DFT results

Within MACE-MPA-0 (machine-learned potential), AuSbO2 (P63/mmc) is found to have a formation energy of -0.74 eV per atom.
Within GGA-PBEsol, VW3O8 (Pmmn) is found to have a volume of 10.7 Å³ per atom.
Within HSE, CsRbOsO4 (I-4) (78% unlike-species pairs, I-4 ordering) is found to have a formation energy of -1.28 eV per atom.
MnIr2Al4 (R-3m) was studied in PBEsol+SOC, where its magnetic moment equals 0.44 μB per atom.
Mn3Ir2PdNi6 (Pmm2) was studied in HSE, where its calculated band gap equals 0.00 eV.
Mg2Cd2HgTe5 (Cm) (+2% biaxial strain in the (001) plane) was studied in LDA, where its hole mass (harmonic mean over directions) equals 0.210 m_e.
Within SevenNet-0 (machine-learned potential), GaSnO3 (P-31m) (remark: without LO-TO splitting) is found to have a highest zone-center phonon of 655 cm⁻¹.
Ga6IrTeSe (P-62m) was studied in BEEF-vdW (remark: doubtful), where its density of states within about 0.4 eV of the Fermi level equals 0.320 states/eV per atom.
EuPd5 (P6/mmm) (under biaxial strain of +1% in the (0001) plane) was studied in GGA-PBEsol, where its density of states within about 0.2 eV of the Fermi level equals 2.712 states/eV per atom, its spin polarisation near the Fermi level equals 67.63 %, its largest spin moment on one atom equals 6.412 μB, its energy relative to the unstrained cell equals 2.132 meV/atom and its mean in-plane stress, positive in tension equals 2.137 GPa.
Sc5Ge3 (P63/mcm) (under biaxial strain of -1.5% in the (0001) plane) was studied in LDA, where its calculated band gap equals 0.00 eV.
CuAgIrBr6 (R3) (under biaxial strain of +2.4% in the (0001) plane) was studied in r²SCAN+D3(BJ)-ATM, where its volume equals 26.0 Å³ per atom.
C6H6O7 (P212121) (at 1.5 GPa) was studied in r²SCAN+D3(BJ), where its volume equals 8.6 Å³ per atom. Measurements on C6H6O7 (P212121) at ambient pressure find a volume of 9.64 Å³/atom (292 K, diffraction).
Within PET-MAD-S 1.6 (machine-learned potential), RhZn2Ga (P21/m) (under biaxial strain of +1% in the (001) plane) is found to have an energy relative to the unstrained cell of 1.948 meV/atom and a mean in-plane stress, positive in tension of 2.211 GPa.
tetragonal pentaerythritol (C5H12O4) (under 8 GPa pressure) was studied in r²SCAN+D3(BJ), where its volume equals 6.0 Å³ per atom. Experiment gives C5H12O4 (I-4) at ambient pressure a volume of 7.49 Å³/atom (15 K, diffraction).
Within PET-OMAD-S (machine-learned potential), In2AlSb3 (C2/m) is found to have a volume of 25.3 Å³ per atom.
Zr3S3Se2Te (P3m1) (under biaxial strain of -0.8% in the (0001) plane) was studied in TM, where its calculated band gap equals 0.00 eV.
Within HSE, MgPd5Sn (P4/mmm) is found to have a formation energy of -0.64 eV per atom.
NiTa2Se6 (C2/m) (under 1 GPa pressure) was studied in r²SCAN+rVV10, where its lattice constant a equals 12.40 Å, its lattice constant b equals 3.379 Å, its lattice constant c equals 10.29 Å, its density equals 7.763 g/cm³, its mean distance to the nearest neighbour equals 2.443 Å and its shortest distance from Ni to its first shell of neighbours equals 2.307 Å.
CBr3F3Ge (C2/m) (under 4 GPa pressure) was studied in HSE06+D3, where its lattice constant a equals 11.61 Å, its lattice constant b equals 8.600 Å, its lattice constant c equals 6.340 Å, its density equals 4.003 g/cm³, its mean distance to the nearest neighbour equals 1.761 Å and its shortest distance from C to its first shell of neighbours equals 1.336 Å.
Within LDA (VWN), Zr4CuZnGa2 (R-3m) is found to have a density of states within about 0.2 eV of the Fermi level of 0.774 states/eV per atom.
Ti2Ag (Cmcm) was studied in r²SCAN (remark: doubtful: it includes the strain energy of another functional's geometry), where its energy relative to the I4/mmm order equals 148.4 meV/atom.
Within optPBE-vdW, Pt3NiZn (Cmcm) (ferromagnetic (001) planes stacked antiferromagnetically) is found to have a magnetic moment of 0.00 μB per atom.
Within GGA-PBEsol, CeY2In3 (P4/mmm) is found to have a lattice constant a of 3.415 Å, a lattice constant c of 13.13 Å, a density of 7.181 g/cm³ and a mean distance to the nearest neighbour of 3.246 Å.
Within r²SCAN+D3(BJ), Al5PAs4 (R-3m) is found to have a calculated band gap of 0.00 eV.
VMoS2Te2 (R3m) (in the WMoS2Te2 lattice) was studied in LDA, where its magnetic moment equals 0.12 μB per atom.
Within GGA-PBEsol, calcite-type InBO3 is found to have a hole mass (harmonic mean over directions) of 1.513 m_e.
LiHg2InS4 (Pmn21) was studied in MACE-MPA-0+D3(BJ) (machine-learned potential), where its shear modulus (Hill average) equals 14.48 GPa, its Young's modulus (Hill average) equals 39.35 GPa, its Poisson's ratio (Hill average) equals 0.359, its longitudinal speed of sound in a polycrystal equals 3.420 km/s, its transverse speed of sound in a polycrystal equals 1.602 km/s and its elastic Debye temperature equals 186.2 K.
Within HSE, BaLuTe2H (P4/mmm) is found to have a formation energy of -1.41 eV per atom.
TiSn3S7Se (R3m) (uniaxial strain ∥ [0001]: +2%) was studied in LAK, where its electron effective mass equals 0.62 electron masses.
MgCd6ZnS8 (P-42m) (under 4 GPa pressure) was studied in GGA-PBEsol, where its electron effective mass equals 0.15 electron masses.
Within PET-MAD-S 1.6 (machine-learned potential), Mo4Ru5Ag (C2/m) is found to have a lowest optical phonon at the zone centre (negative if imaginary) of 65.47 cm⁻¹.
Cu9In2Ge (P4/mmm) was studied in GGA-PBEsol, where its formation energy equals 0.01 eV per atom.